DFT results

When In7PAs4Sb2 in R3m (+4.5% biaxial strain in the (10-10) plane, other dimensions held) is calculated with PBEsol, the calculated E_gap is 0.0 eV.

When InAu6Pd in I4/mmm is calculated with HISS+SOC, the calculated E_gap is 0.0 eV.

We ran r2SCAN on pyrite-type PbO2 in Pa-3 (+4.5% uniaxial strain along [001]) and found that its calculated E_gap is 0.0 eV. As measured, unstrained PbO2 (β, P42/mnm) has an optical gap of 1.7 eV.

We ran LDA on Zr2TaS2Se4 in P3m1 (on the lattice of TaMo2S2Se4) and found that its calculated E_gap is 0.0 eV.

When ZnMgGe in P63/mmc is calculated with HSE06, the calculated E_gap is 0.0 eV.

We ran rev-vdW-DF2 on TlGeS3 in P-31m and found that its calculated E_gap is 0.0 eV.

When AgRh7 in Fm-3m (-2.4% biaxial strain in the (001) plane) is calculated with HSE06, the calculated E_gap is 0.0 eV.

We ran PBEsol on AuK5As2 in R-3m and found that its calculated E_gap is 0.8 eV.

When ordered CdSe0.75Te0.25 in Cm (-1.2% biaxial strain in the (100) plane) is calculated with r2SCAN, the calculated E_gap is 0.8 eV.

When AlIr6Zn5 in Immm is calculated with r2SCAN, the calculated E_gap is 0.0 eV.

We ran B1WC on YAuTe2 in P-3m1 (on the lattice of YAgTe2) and found that its calculated E_gap is 0.7 eV.

We ran PBE0@PBE on BiAlB2O6 in C2 (+1.12% shear strain between [100] and [010]) and found that its calculated E_gap is 6.4 eV.

When wolframite-type GaTaO4 in P2/c (+1% biaxial strain in the (001) plane) is calculated with HSE06, the calculated E_gap is 5.2 eV. Experimentally, unstrained GaTaO4 (P2/c) has a band gap of 4.61 eV (powder, diffuse reflectance).

When Cu3Ag3Co2 in Amm2 is calculated with PBEsol, the calculated E_gap is 0.0 eV.

When PtSCl2 in P-1 (+2.4% biaxial strain in the (100) plane, other dimensions held) is calculated with GLLB-SC, the calculated E_gap is 3.1 eV.

When Ir3V3Ge2Si in P-62m (on the lattice of Nb3Ir3Ge2Si) is calculated with r2SCAN-L, the calculated E_gap is 0.0 eV.

We ran LDA on chromium(VI) fluoride in R-3 and found that its calculated E_gap is 1.9 eV.

We ran MS-PBEl on Cu8Mo in I4/mmm and found that its calculated E_gap is 0.0 eV.

We ran r2SCAN+D3(BJ) on CFN in I4mm and found that its calculated E_gap is 6.4 eV.

We ran rev-vdW-DF2 on MoW2Se6 in P-6m2 (at 2 GPa) and found that its calculated E_gap is 0.8 eV.

We ran PBEsol on Ge9Si2C in P3m1 and found that its calculated E_gap is 0.0 eV.

We ran LDA on barium cuprate in P4/nmm and found that its calculated E_gap is 0.0 eV.

When Mo2Nb2SeTe7 in P3m1 is calculated with SG4, the calculated E_gap is 0.0 eV.

When NbHf4S8Te2 in P3m1 is calculated with HSE06, the calculated E_gap is 0.0 eV.